Simulation summary

AlGaN2 (space group P3m1) | AM05 | direction-averaged optical dielectric constant: 5.175 | n∞ (orientational average): 2.275 | signed birefringence (nε − nω): 0.042; vs measured: Al0.5Ga0.5N (alloy, P63mc): electronic permittivity = 4.4 (film, in the basal plane, infrared ellipsometry)